Computed values

Calculations on CsCl-type AuCd with DFT (r2SCAN) yield a mean atomic volume of 18.8 Å³ per atom. Experiment gives it a volume of 18.30 Å³/atom (diffraction).